DFT results

At the PET-OMat-S (machine-learned potential) level, rhombohedral RuCo₃GeSi₃ [No. 146] shows a G_H of 93.97 GPa, a VRH-averaged elastic modulus E of 243.1 GPa, a single-crystal elastic constant C11 of 316.1 GPa, a single-crystal elastic constant C12 of 130.1 GPa, a single-crystal elastic constant C13 of 132.4 GPa and a single-crystal elastic constant C33 of 344.8 GPa.
At the SevenNet-l3i5 (machine-learned potential) level, CuGaO2 [P3m1] shows a G_H of 21.73 GPa, a VRH-averaged elastic modulus E of 61.30 GPa, a single-crystal elastic constant C11 of 140.0 GPa, a single-crystal elastic constant C12 of 90.98 GPa, a single-crystal elastic constant C13 of 98.16 GPa and a single-crystal elastic constant C33 of 185.4 GPa.
According to PET-OMat-S (machine-learned potential), trigonal ZrWHf₂N₄ [No. 164] has a G_H of 125.1 GPa, a VRH-averaged elastic modulus E of 322.4 GPa, a single-crystal elastic constant C11 of 392.1 GPa, a single-crystal elastic constant C12 of 131.3 GPa, a single-crystal elastic constant C13 of 195.6 GPa and a single-crystal elastic constant C33 of 490.7 GPa.
According to PET-OMAD-S (machine-learned potential), Ga2AlNAs2 [I-4m2] has a G_H of 42.24 GPa, a VRH-averaged elastic modulus E of 109.3 GPa, a single-crystal elastic constant C11 of 153.7 GPa, a single-crystal elastic constant C12 of 43.61 GPa, a single-crystal elastic constant C13 of 70.59 GPa and a single-crystal elastic constant C33 of 120.6 GPa.
At the GGA-PBE level, wurtzite BeSe [P63mc] shows a G_H of 52.26 GPa, a VRH-averaged elastic modulus E of 127.4 GPa, a single-crystal elastic constant C11 of 150.6 GPa, a single-crystal elastic constant C12 of 44.03 GPa and a single-crystal elastic constant C13 of 29.20 GPa.
At the PET-MAD-S 1.6 (machine-learned potential) level, orthorhombic Ti₂NbVSi₈ [No. 21] shows a G_H of 128.2 GPa, a VRH-averaged elastic modulus E of 298.5 GPa, an isotropic Poisson ratio (VRH) of 0.164, a polycrystalline longitudinal elastic wave velocity v_l of 8.234 km s⁻¹, a polycrystalline shear wave velocity of 5.219 km s⁻¹ and a θ_D from the mean sound velocity of 715.1 K.
At the MACE-MPA-0 (machine-learned potential) level, cubic W₆PtAl [No. 200] shows a G_H of 121.8 GPa, a VRH-averaged elastic modulus E of 324.8 GPa, a single-crystal elastic constant C11 of 550.0 GPa, a single-crystal elastic constant C12 of 213.3 GPa and a single-crystal elastic constant C44 of 97.83 GPa.
According to r2SCAN meta-GGA, L12 MnZn₃ (remark: not the ground state; doubtful) has a G_H of 44.02 GPa, a VRH-averaged elastic modulus E of 113.8 GPa, a single-crystal elastic constant C11 of 121.5 GPa, a single-crystal elastic constant C12 of 76.04 GPa, a single-crystal elastic constant C44 of 68.44 GPa and an isotropic Poisson ratio (VRH) of 0.292.
According to r2SCAN meta-GGA, trigonal InGa₂N₃ [No. 156] has a G_H of 82.33 GPa, a VRH-averaged elastic modulus E of 212.5 GPa, a single-crystal elastic constant C11 of 296.8 GPa, a single-crystal elastic constant C12 of 107.0 GPa and a single-crystal elastic constant C13 of 89.85 GPa.
According to PET-OMat-S (machine-learned potential), tetragonal K₂ZrWO₆ [No. 123] has a G_H of 94.97 GPa, a VRH-averaged elastic modulus E of 234.0 GPa, a single-crystal elastic constant C11 of 363.1 GPa, a single-crystal elastic constant C12 of 65.99 GPa, a single-crystal elastic constant C13 of 58.17 GPa and a single-crystal elastic constant C33 of 242.7 GPa.
At the SevenNet-0 (machine-learned potential) level, rhombohedral Hf₄TiCN₄ [No. 160] shows a G_H of 107.9 GPa, a VRH-averaged elastic modulus E of 284.9 GPa, a single-crystal elastic constant C11 of 402.9 GPa, a single-crystal elastic constant C12 of 187.2 GPa, a single-crystal elastic constant C13 of 206.5 GPa and a single-crystal elastic constant C33 of 370.4 GPa. Measurements on Hf4TiCN4 (alloy, Fm-3m) find a Young's modulus of 410 GPa (sound velocity).
At the SCC-DFTB (tight binding) level, monoclinic Si [No. 12] shows a G_H of 56.03 GPa, a VRH-averaged elastic modulus E of 139.2 GPa, an isotropic Poisson ratio (VRH) of 0.242, a Vickers hardness H_V from an empirical formula of 8.460 GPa and a polycrystalline longitudinal elastic wave velocity v_l of 8.655 km s⁻¹. In the lab, Si (Fd-3m) shows a shear modulus of 66.5 GPa, a Young's modulus of 162 GPa, a Poisson's ratio of 0.223 (isotropic aggregate from single-crystal data), a microindentation hardness of 11.27 GPa and a longitudinal speed of sound of 9.1 km/s.
According to GFN1-xTB (tight binding), hexagonal B₄N₃P [No. 187] (remark: doubtful: it relaxed to a cell whose proportions differ from the given one's by over 8%) has a G_H of 45.76 GPa, a VRH-averaged elastic modulus E of 121.4 GPa, a single-crystal elastic constant C11 of 598.4 GPa, a single-crystal elastic constant C12 of 336.6 GPa, a single-crystal elastic constant C13 of 8.39 GPa and a single-crystal elastic constant C33 of 20.28 GPa.
At the GGA-PBEsol level, rock-salt ScN [Fm-3m] shows a G_H of 165.9 GPa, a VRH-averaged elastic modulus E of 395.3 GPa, a single-crystal elastic constant C11 of 427.3 GPa, a single-crystal elastic constant C12 of 106.5 GPa, a single-crystal elastic constant C44 of 169.6 GPa and an isotropic Poisson ratio (VRH) of 0.191.
According to SevenNet-0 (machine-learned potential), CuAlOSe [R3m] (remark: doubtful: it relaxed to a cell whose proportions differ from the given one's by over 8%) has a G_H of 9.94 GPa, a VRH-averaged elastic modulus E of 28.80 GPa, a single-crystal elastic constant C11 of 135.0 GPa, a single-crystal elastic constant C12 of 74.93 GPa, a single-crystal elastic constant C13 of 74.58 GPa and a single-crystal elastic constant C33 of 115.9 GPa.
According to SevenNet-l3i5 (machine-learned potential), rhombohedral InAlO₃ [No. 161] has a G_H of 91.92 GPa, a VRH-averaged elastic modulus E of 233.1 GPa, a single-crystal elastic constant C11 of 346.6 GPa, a single-crystal elastic constant C12 of 144.8 GPa, a single-crystal elastic constant C13 of 82.44 GPa and a single-crystal elastic constant C33 of 238.7 GPa.
According to PET-OMat-S (machine-learned potential), PbSi4C5 [R3m] has a G_H of 131.5 GPa, a VRH-averaged elastic modulus E of 313.1 GPa, a single-crystal elastic constant C11 of 355.8 GPa, a single-crystal elastic constant C12 of 74.80 GPa, a single-crystal elastic constant C13 of 58.16 GPa and a single-crystal elastic constant C33 of 428.7 GPa.
According to PET-OMat-S (machine-learned potential), trigonal MgCdCu₂O₄ [No. 156] has a G_H of 25.42 GPa, a VRH-averaged elastic modulus E of 70.85 GPa, a single-crystal elastic constant C11 of 141.0 GPa, a single-crystal elastic constant C12 of 92.10 GPa, a single-crystal elastic constant C13 of 88.36 GPa and a single-crystal elastic constant C33 of 189.7 GPa.
According to SevenNet-l3i5+D3(BJ) (machine-learned potential), tetragonal Zr₂PtNiGe₂ [No. 115] has a G_H of 41.65 GPa, a VRH-averaged elastic modulus E of 114.5 GPa, a single-crystal elastic constant C11 of 203.7 GPa, a single-crystal elastic constant C12 of 110.2 GPa, a single-crystal elastic constant C13 of 130.7 GPa and a single-crystal elastic constant C33 of 215.9 GPa.
At the GFN1-xTB (tight binding) level, SnSi5 [P3m1] (on the lattice of GeSi5) shows a G_H of 32.79 GPa, a VRH-averaged elastic modulus E of 88.72 GPa, a single-crystal elastic constant C11 of 148.8 GPa, a single-crystal elastic constant C12 of 78.40 GPa, a single-crystal elastic constant C13 of 68.42 GPa and a single-crystal elastic constant C33 of 177.7 GPa.
According to rev-vdW-DF2, GeSSe [P3m1] has a G_H of 20.30 GPa, a VRH-averaged elastic modulus E of 51.86 GPa, a single-crystal elastic constant C11 of 118.6 GPa, a single-crystal elastic constant C12 of 40.92 GPa, a single-crystal elastic constant C13 of 19.18 GPa and a single-crystal elastic constant C33 of 32.34 GPa.
According to MACE-MPA-0 (machine-learned potential), orthorhombic TlGaOSe [No. 25] has a G_H of 8.98 GPa, a VRH-averaged elastic modulus E of 25.27 GPa, an isotropic Poisson ratio (VRH) of 0.406, a polycrystalline longitudinal elastic wave velocity v_l of 2.935 km s⁻¹, a polycrystalline shear wave velocity of 1.167 km s⁻¹ and a θ_D from the mean sound velocity of 138.0 K.
At the MACE-MPA-0+D3(BJ) (machine-learned potential) level, MgCdZnS3 [P3m1] shows a G_H of 18.76 GPa, a VRH-averaged elastic modulus E of 51.23 GPa, a single-crystal elastic constant C11 of 94.44 GPa, a single-crystal elastic constant C12 of 48.83 GPa, a single-crystal elastic constant C13 of 43.63 GPa and a single-crystal elastic constant C33 of 109.7 GPa.
At the MACE-MPA-0 (machine-learned potential) level, Fe3PtNi4 [R-3m] shows a G_H of 80.16 GPa, a VRH-averaged elastic modulus E of 211.0 GPa, a single-crystal elastic constant C11 of 307.8 GPa, a single-crystal elastic constant C12 of 129.2 GPa, a single-crystal elastic constant C13 of 118.3 GPa and a single-crystal elastic constant C33 of 375.1 GPa.
At the GGA-PBE level, rhombohedral ScAlO₃ [No. 155] shows a G_H of 100.3 GPa, a VRH-averaged elastic modulus E of 257.5 GPa, a single-crystal elastic constant C11 of 357.9 GPa, a single-crystal elastic constant C12 of 151.1 GPa and a single-crystal elastic constant C13 of 116.5 GPa. Experiment gives ScAlO3 (perovskite, Pnma) a shear modulus of 140 GPa (isotropic aggregate).
According to PET-MAD-S 1.6 (machine-learned potential), trigonal SnGe₇ [No. 156] has a G_H of 32.87 GPa, a VRH-averaged elastic modulus E of 82.44 GPa, a single-crystal elastic constant C11 of 100.6 GPa, a single-crystal elastic constant C12 of 36.93 GPa, a single-crystal elastic constant C13 of 26.48 GPa and a single-crystal elastic constant C33 of 122.3 GPa.
According to SevenNet-0 (machine-learned potential), tetragonal InLiO [No. 123] has a G_H of 28.71 GPa, a VRH-averaged elastic modulus E of 74.53 GPa and a frequency of the highest optical mode at Γ in the computed cell of 375.8 cm^-1.
According to SevenNet-l3i5 (machine-learned potential), monoclinic LuYNi₄Si₄ [No. 12] has a G_H of 58.12 GPa and a VRH-averaged elastic modulus E of 153.1 GPa.
At the SevenNet-l3i5 (machine-learned potential) level, monoclinic MnZn₂O₃ [No. 8] shows a G_H of 28.21 GPa, a VRH-averaged elastic modulus E of 77.78 GPa, a frequency of the highest optical mode at Γ in the computed cell of 489.7 cm^-1, an isotropic Poisson ratio (VRH) of 0.379, a polycrystalline longitudinal elastic wave velocity v_l of 5.385 km s⁻¹ and a polycrystalline shear wave velocity of 2.381 km s⁻¹.
At the r2SCAN meta-GGA level, Cs2HgSe [Fm-3m] (on the lattice of Cs2HgTe) shows a G_H of 5.25 GPa, a VRH-averaged elastic modulus E of 12.92 GPa, a single-crystal elastic constant C11 of 14.51 GPa, a single-crystal elastic constant C12 of 4.67 GPa and a single-crystal elastic constant C44 of 5.49 GPa.
At the MACE-MPA-0 (machine-learned potential) level, tetragonal In₂GaAlAs₄ [No. 111] shows a G_H of 25.37 GPa, a VRH-averaged elastic modulus E of 66.59 GPa, a single-crystal elastic constant C11 of 75.91 GPa, a single-crystal elastic constant C12 of 49.15 GPa, a single-crystal elastic constant C13 of 50.40 GPa and a single-crystal elastic constant C33 of 82.25 GPa.
According to PET-OMAD-S+D3(BJ) (machine-learned potential), trigonal SnSi₂C₃ [No. 156] has a G_H of 126.2 GPa, a VRH-averaged elastic modulus E of 308.3 GPa, a single-crystal elastic constant C11 of 368.8 GPa, a single-crystal elastic constant C12 of 96.24 GPa, a single-crystal elastic constant C13 of 73.75 GPa and a single-crystal elastic constant C33 of 442.0 GPa.